Calculated properties

In2Te3 (space group Imm2), based on the r²SCAN-rVV10 crystal structure | G0W0@r2SCAN | computed band gap E_g 1.13 eV [observed: In2Te3 (sphalerite, high-temperature, F-43m): band gap = 1.0 eV (298 K, approximate)]
gamma-TiAl (space group P4/mmm) | HSE | heat of formation -0.48 eV/atom [observed: formation enthalpy = -72.7 kJ/mol]